First-principles data

- L10 iron platinum in No. 123: hybrid DFT (HSE06) (remark: doubtful: it includes the strain energy of another functional's geometry) formation energy -0.51 eV per atom [experiment: formation enthalpy -45.9 kJ/mol (give or take 0.02)]
- Ca2Mo2NO5 in No. 123: DFT (r2SCAN) formation energy -2.31 eV per atom
- BiCsNaTl in No. 160: MACE-MPA-0 (machine-learned potential) formation energy -0.28 eV per atom
- AlCo2Mo in No. 225: RPA@PBEsol (remark: doubtful: it includes the strain energy of another functional's geometry) formation energy -0.13 eV per atom
- SrRuAl2 in Cmcm: MACE-MPA-0 (machine-learned potential) formation energy -0.37 eV per atom
- Bi2C4O16Rb6S in No. 203: TM (remark: doubtful: it includes the strain energy of another functional's geometry) formation energy -1.52 eV per atom
- Hf3Cu in P4/mmm: SevenNet-0 (machine-learned potential) formation energy -0.12 eV per atom
- Cs2H5In in No. 123: DFT (PBEsol) formation energy -0.13 eV per atom
- ordered Mg0.5Cd0.5B2 in No. 69: DFT (PBEsol) formation energy 0.19 eV per atom
- CoO3Pd in No. 146, R3 ordering, 62% unlike pairs: DFT (LDA) (remark: doubtful: it includes the strain energy of another functional's geometry) formation energy -1.01 eV per atom
- CdIn4Se7 in C2/c: rMS-RPBEl (remark: doubtful: it includes the strain energy of another functional's geometry) formation energy -0.43 eV per atom
- Mg2NiGaO6 in R3: DFT (r2SCAN) formation energy -1.86 eV per atom
- BiMoSb in No. 12: TM (remark: doubtful: it includes the strain energy of another functional's geometry) formation energy 0.01 eV per atom
- pyrite-type SiO2 in Pa-3: RPA@r²SCAN formation energy -2.56 eV per atom [experiment: SiO2 (α): formation enthalpy -910.7 kJ/mol (single crystal, 298.15 K, calorimetry)]
- Hf2S2Se4Ta in No. 8: DFT (PBEsol) (remark: doubtful: it includes the strain energy of another functional's geometry) formation energy -1.27 eV per atom
- BiCd2O6P in No. 36: hybrid DFT (HSE06) formation energy -1.70 eV per atom